Ag4CuPdIn2 intermetallic in Pmm2 was studied in SevenNet-0 (machine-learned potential), where its volume equals 18 Å³ per atom. In experiments on SrTiO3 (Pm-3m), the smallest direct gap is 3.75 eV (cubic perovskite, Γ-Γ). cubic SrTiO3 in Pm-3m was studied in PBEsol0, where its calculated smallest direct gap equals 4.279 eV. Within DFT (PBEsol), 4H-SiC in P63mc (started as P63mc (form 1)) is found to have an energy relative to the zinc blende structure of -1.11 meV/atom. TaNb3O8 (tantalum niobium oxide) in Pmmm was studied in DFT (r2SCAN), where its density of states within about 0.4 eV of the Fermi level equals 0.428 states/eV per atom. When Bi1 Cl1 Te1 (P63mc) is measured, the band gap is 0.77 eV (an absorption edge that doping may raise slightly, at 5 K, by infrared transmission, on thin flakes). Bi1 Cl1 Te1 in P63mc (+1.6% biaxial strain in the (0001) plane, other dimensions held) was studied in PBE+D3(BJ), where its calculated band gap equals 1.1 eV. CoCuSi2 in Pmc21 was studied in DFT (r2SCAN) (remark: doubtful: it includes the strain energy of another functional's geometry), where its formation energy equals -0.2 eV per atom. Si1 Sn1 in P3m1 (+3% biaxial strain in the (0001) plane) was studied in WC, where its calculated band gap equals 0.0 eV. MnFeCo2 in Cmm2 was studied in DFT (r2SCAN), where its density of states within about 0.2 eV of the Fermi level equals 0.685 states/eV per atom, its spin polarisation near the Fermi level equals -15.93 % and its largest spin moment on one atom equals 2.952 μB. Within hybrid DFT (HSE06), Li2RhScO4 (lithium rhodium scandium oxide) in P-3m1 (at 2.5 GPa) is found to have a calculated band gap of 2.9 eV. Within DFT (LDA), Ga2 N1 P1 in P-6m2 (remark: doubtful) is found to have a density of states within about 0.2 eV of the Fermi level of 0.068 states/eV per atom. Within hybrid DFT (HSE06), Ge1 O6 Si2 in C2 is found to have a calculated smallest direct gap of 6.675 eV. Within hybrid DFT (HSE06), O6 Pb1 Sr1 Ti1 Zr1 in P4mm (on the lattice of BaPbZrTiO6) is found to have a calculated smallest direct gap of 3.796 eV. Within WC, As1 Fe1 S1 Y1 in P4/nmm (spins alternating (100) planes) is found to have a net magnetic moment of 0.0 μB per atom. Within PBE+D3(BJ), NbW2MoSe8 in Imm2 (remark: doubtful) is found to have a density of states within about 0.4 eV of the Fermi level of 0.283 states/eV per atom. Ag2YInTe4 in I-4 was studied in GW (G₀W₀@PBE), where its calculated band gap equals 1.8 eV. V2MoRu3Si3 (vanadium molybdenum ruthenium silicide) in Amm2 was studied in DFT (PBEsol), where its formation energy equals -0.5 eV per atom.